DFT results

formula	symmetry	case	theory	result	measured
CaGa2O4	Pna21	-	HSE06	average volume per atom 13.2 Å³ per atom	volume 12.69 Å³/atom (diffraction)
orthorhombic Y3Zr2Sn2Sb	Cmcm	(0 0 1) face	r²SCAN	electron work function 3.08 eV	-